MACE-MPA-0 (machine-learned potential) predicts that δ-AuSn [P63/mmc] (at 1 GPa) has a volume per atom of 24 A^3/atom. When AuSn (P63/mmc) at ambient pressure is measured, the volume is 22.35 Å³/atom (diffraction).